Computed values

CoTiSi (space group Pnma) (under uniaxial strain of +3% in the [010] direction, other dimensions fixed) was studied in DFT-LDA, where its electronic density of states near the Fermi level (within about 0.4 eV) equals 0.783 states/eV per atom, its strain energy equals 11.12 meV atom⁻¹ and its axial stress under uniaxial loading (tensile positive) equals 8.844 GPa.

Sn6C5 (space group C2/m) (shear strain of +6.75% between the [010] and [001] directions) was studied in PBE+D3, where its electronic density of states near the Fermi level (within about 0.4 eV) equals 0.308 states/eV per atom, its strain energy equals 13.39 meV atom⁻¹ and its τ_shear equals 4.034 GPa.

Sn8Ge7C (space group F-43m) was studied in DFT (PBEsol), where its electronic density of states near the Fermi level (within about 0.4 eV) equals 0.156 states/eV per atom, its polycrystalline shear modulus in the Voigt-Reuss-Hill approximation equals 27.07 GPa, its VRH Young's modulus equals 68.67 GPa, its elastic tensor component C11 equals 75.54 GPa, its elastic tensor component C12 equals 36.29 GPa and its elastic tensor component C44 equals 33.58 GPa.

SnIn2Au9 (space group P-3m1) was studied in DFT (PBEsol), where its electronic density of states near the Fermi level (within about 0.4 eV) equals 0.322 states/eV per atom.

Al6Cu2Mo2Ta (space group Cm) (under biaxial strain of +1.6% in the (001) plane) was studied in BLYP, where its electronic density of states near the Fermi level (within about 0.4 eV) equals 0.467 states/eV per atom.

Mo3NbN4 (space group C2/m) (under biaxial strain of +1% in the (010) plane) was studied in DFT-LDA, where its electronic density of states near the Fermi level (within about 0.4 eV) equals 0.454 states/eV per atom.

Fe7Co6Ni (space group P2/m) (+0.5% biaxial strain in the (001) plane) was studied in revPBE, where its electronic density of states near the Fermi level (within about 0.4 eV) equals 0.753 states/eV per atom, its DOS spin polarization near E_F equals -62.28 % and its largest atomic spin magnetic moment equals 2.807 μ_B.

AuGa4 (space group Ccce) was studied in DFT (PBE), where its electronic density of states near the Fermi level (within about 0.4 eV) equals 0.372 states/eV per atom.

Cu3LiO8 (space group Amm2) was studied in r2SCAN meta-GGA, where its electronic density of states near the Fermi level (within about 0.4 eV) equals 0.605 states/eV per atom.

Within r2SCAN+D3(BJ), Sn4Na9 (space group Cmcm) is found to have an electronic density of states near the Fermi level (within about 0.4 eV) of 0.282 states/eV per atom.

Within r2SCAN meta-GGA, Ti6Nb2Si7Ge (space group Pmmm) is found to have an electronic density of states near the Fermi level (within about 0.4 eV) of 0.551 states/eV per atom.

Within DFT (PBE), Ni3Lu2Si5 (space group Ibam) (+2% [010] uniaxial strain) is found to have an electronic density of states near the Fermi level (within about 0.4 eV) of 0.277 states/eV per atom, a strain energy of 2.646 meV atom⁻¹ and an axial stress under uniaxial loading (tensile positive) of 2.824 GPa.

WRuN2 (space group Cc) was studied in DFT (PBEsol), where its electronic density of states near the Fermi level (within about 0.4 eV) equals 0.422 states/eV per atom.

Mo3Ti2NbN6 (space group P3m1) (under 7.5 GPa) was studied in DFT-LDA, where its electronic density of states near the Fermi level (within about 0.4 eV) equals 0.518 states/eV per atom.

Within DFT (PBEsol), hexagonal Laves phase Fe2Ti is found to have an electronic density of states near the Fermi level (within about 0.4 eV) of 1.301 states/eV per atom, a DOS spin polarization near E_F of -10.07 % and a largest atomic spin magnetic moment of 0.877 μ_B. In experiments on Fe2Ti (P63/mmc), the ordered moment is 1.4 μB (for Fe, the largest, on the 6h site, at 4 K).

W2Ta2Se7Te (space group P1) (under uniaxial strain of +2.4% in the [001] direction, other dimensions fixed) was studied in r2SCAN+D3(BJ) (remark: doubtful), where its electronic density of states near the Fermi level (within about 0.4 eV) equals 0.451 states/eV per atom.

VTaO4 (space group I-4m2) (no spin) was studied in WC, where its electronic density of states near the Fermi level (within about 0.4 eV) equals 0.497 states/eV per atom.

fcc Ni (FM ordering) was studied in DFT-LDA, where its electronic density of states near the Fermi level (within about 0.4 eV) equals 1.616 states/eV per atom, its DOS spin polarization near E_F equals -64.89 % and its largest atomic spin magnetic moment equals 0.674 μ_B. As measured, Ni (Fm-3m) has an ordered moment of 0.6 μB (for Ni, reduced to saturation at 0 K).

Within SCAN, HfSn3Se8 (space group Cmmm) (at 1.5 GPa) is found to have an electronic density of states near the Fermi level (within about 0.4 eV) of 0.307 states/eV per atom.

NiPtSi2 (space group Pm) was studied in WC, where its electronic density of states near the Fermi level (within about 0.4 eV) equals 0.295 states/eV per atom.

WNbO4 (space group Pmn2_1) (shear strain of +1.5% between the [100] and [001] directions) was studied in r2SCAN meta-GGA, where its electronic density of states near the Fermi level (within about 0.4 eV) equals 0.391 states/eV per atom, its strain energy equals 0.975 meV atom⁻¹ and its τ_shear equals 1.826 GPa.

Within SCAN, Nb5HfC3N3 (space group Cm) is found to have an electronic density of states near the Fermi level (within about 0.4 eV) of 0.335 states/eV per atom.

GaIn2 (space group Fmmm) (Fmm2-type ordering) was studied in LAK, where its electronic density of states near the Fermi level (within about 0.4 eV) equals 0.400 states/eV per atom.

Li6SiWSe8 (space group P-42m) was studied in r2SCAN meta-GGA, where its electronic density of states near the Fermi level (within about 0.4 eV) equals 0.445 states/eV per atom.

Ni2ZnO4 (space group Fd-3m) was studied in vdW-DF2, where its electronic density of states near the Fermi level (within about 0.4 eV) equals 0.496 states/eV per atom, its DOS spin polarization near E_F equals 94.40 % and its largest atomic spin magnetic moment equals 0.809 μ_B.

InTlMg10 (space group C2) (under biaxial strain of -1.2% in the (001) plane) was studied in DFT (PBEsol), where its electronic density of states near the Fermi level (within about 0.4 eV) equals 0.385 states/eV per atom, its strain energy equals 1.578 meV atom⁻¹ and its mean biaxial stress (tension positive) equals -0.900 GPa.

Within WC, Ni9PtFeMn (space group Amm2) is found to have an electronic density of states near the Fermi level (within about 0.4 eV) of 1.125 states/eV per atom, a DOS spin polarization near E_F of -37.68 % and a largest atomic spin magnetic moment of 3.130 μ_B.

HgPd5 (space group P3m1) (under biaxial strain of -0.5% in the (11-20) plane) was studied in optB88-vdW (remark: doubtful), where its electronic density of states near the Fermi level (within about 0.4 eV) equals 1.196 states/eV per atom.

RhCo (space group R-3m) was studied in r2SCAN meta-GGA, where its electronic density of states near the Fermi level (within about 0.4 eV) equals 1.201 states/eV per atom and its largest atomic spin magnetic moment equals 2.127 μ_B.

HfSi5C3Ge3 (space group Pm) was studied in DFT (PBEsol), where its electronic density of states near the Fermi level (within about 0.4 eV) equals 0.304 states/eV per atom.

Within DFT (PBEsol), Sn4Cu4NiAu3 (space group Amm2) is found to have an electronic density of states near the Fermi level (within about 0.4 eV) of 0.332 states/eV per atom.

Within DFT (PBEsol), Ni2CoRuSi8 (space group R3m) is found to have an electronic density of states near the Fermi level (within about 0.4 eV) of 0.277 states/eV per atom.